[rev-vdW-DF2] Sc2Ge2Te5 in P-3m1: enthalpy of formation = -0.70 eV/atom
[r2SCAN+D4] NaSb in P21/c (remark: doubtful: it includes the strain energy of another functional's geometry): enthalpy of formation = -0.43 eV/atom [expt.: formation enthalpy -66.2 kJ/mol]
[PBE+D3(BJ)] ordered Hg0.5Zn0.5S in P3m1, No. 156: enthalpy of formation = -0.49 eV/atom
[r2SCAN] Sn3TiO8 in Immm, No. 71: enthalpy of formation = -2.21 eV/atom
[LAK] NbTaO5 in I4mm, No. 107 (remark: doubtful: it includes the strain energy of another functional's geometry): enthalpy of formation = -2.84 eV/atom
[PET-OMat-S (machine-learned potential)] Ga2NP in R3m, No. 160: enthalpy of formation = -0.21 eV/atom
[r2SCAN] HfSiO4 in R-3m, No. 166: enthalpy of formation = -2.70 eV/atom [expt.: HfSiO4 (hafnon (zircon structure), I41/amd): formation enthalpy -2050.6 kJ/mol (298 K, drop solution calorimetry)]
[PBEsol] beta-ZrSi: enthalpy of formation = -1.03 eV/atom [expt.: ZrSi (phase not stated): formation enthalpy -155 kJ/mol (298 K)]
[LDA] ScGaAl2N4 in P3m1: enthalpy of formation = -1.46 eV/atom
[PBE] PtNi3GeSi3 in Pm (remark: doubtful: it includes the strain energy of another functional's geometry): enthalpy of formation = -0.46 eV/atom
[PBEsol] SrCaZr2O6 in P4/mmm (remark: doubtful: it includes the strain energy of another functional's geometry): enthalpy of formation = -3.26 eV/atom
[PET-OMAD-S (machine-learned potential)] In3Sc4N7 in R-3m, No. 166, R-3m ordered phase, 14% dissimilar pairs: enthalpy of formation = -1.12 eV/atom
[PBEsol] TiAg in P4/nmm: enthalpy of formation = -0.08 eV/atom [expt.: formation enthalpy -3.199 kJ/mol (powder, direct synthesis calorimetry)]
[PBEsol] NiAs in Fm-3m, No. 225 (remark: doubtful: it includes the strain energy of another functional's geometry): enthalpy of formation = -0.04 eV/atom [expt.: NiAs (hexagonal, P63/mmc): formation enthalpy -72 kJ/mol (298 K)]
[AM05] In2CoAu6Pd in P3m1, No. 156 (remark: not the ground state; doubtful: it includes the strain energy of another functional's geometry): enthalpy of formation = 0.15 eV/atom
[r2SCAN] NiIn3 in Pm-3m (remark: doubtful: it includes the strain energy of another functional's geometry): enthalpy of formation = 0.22 eV/atom